Q: What does GGA-PBE give for InAlAsSb in Pmm2, No. 25 (-0.75% equibiaxial strain in (100))?
A: The longest center-to-vertex distance in the Sb coordination polyhedron is 2.808 Å and the lattice strain perpendicular to the (100) planes is 0.474 %.

Task: estimate the r2SCAN meta-GGA result for Ca2NbSnO6 in I4/m (at 2.5 GPa).
Answer: unit cell dimension a 5.573 Å, lattice constant c 8.061 Å, ρ_calc 5.144 g/cm^3, avg. NN distance r_NN 2.105 Å, shortest center-to-vertex distance in the Nb coordination polyhedron 1.968 Å and longest center-to-vertex distance in the Nb coordination polyhedron 2.050 Å

Q: What does HSE06@PBE give for InAlO3 in R3c (+2% uniaxial strain along [1-100])?
A: The computed minimum direct band gap is 3.987 eV.

Task: estimate the GGA-PBE result for Cs6OBr4 in R-3c, No. 167.
Answer: computed minimum direct band gap 1.812 eV

Q: What does PET-OMAD-S (machine-learned potential) give for a 2D form of ordered W0.5Mo0.5S2?
A: The average in-plane Young's modulus Y_2D is 122.4 N/m.

Task: estimate the GGA-PBEsol result for LuGa2AlO6 in R3, No. 146.
Answer: heat of formation -2.61 eV atom⁻¹

Task: estimate the DFT-LDA result for rock-salt ScN in Fm-3m.
Answer: mean atomic volume 10.9 Å³/atom
Experimentally, it has a volume of 11.46 Å³/atom (diffraction).

Q: What does PET-MAD-S 1.6 (machine-learned potential) give for Ti2MoCN2 in P3m1, No. 156?
A: The mean atomic volume is 9.9 Å³/atom.

Task: estimate the PET-MAD-S 1.6 (machine-learned potential) result for Pd.
Answer: B_0 174 GPa
In the lab, it shows a bulk modulus of 181 GPa (fcc, 298 K).

Q: What does HSEsol give for perovskite LaNiO3 in R-3c, No. 167?
A: The computed E_g is 0.00 eV.
In experiments on it, the band gap is 0 eV (a metal, no gap).

Task: estimate the GGA-PBEsol result for Zn6SeTe5 in P3m1, No. 156.
Answer: mean atomic volume 26.9 Å³/atom

Q: What does HSE06 hybrid DFT give for Cd6SeS2Te3 in P31m, No. 157?
A: The computed E_g is 1.00 eV.

Q: What does GGA-PBEsol give for ZnB4Ge in Pmmm?
A: The DOS within ~0.2 eV of E_F is 0.218 states/eV per atom.

Q: What does r2SCAN meta-GGA give for YSc2N3 in C2/m?
A: The shortest center-to-vertex distance in the N coordination polyhedron is 2.274 Å and the longest center-to-vertex distance in the N coordination polyhedron is 2.399 Å.

Task: estimate the PBE+D3(BJ) result for BiAlO3 in R3m, No. 160 (under biaxial strain of +3% in the (0001) plane, other dimensions fixed).
Answer: effective mass of electrons 0.34 m_e

Task: estimate the PBE+U result for GdFe2BC in Cmcm, No. 63.
Answer: unit cell dimension a 3.551 Å, b 10.00 Å and lattice constant c 6.677 Å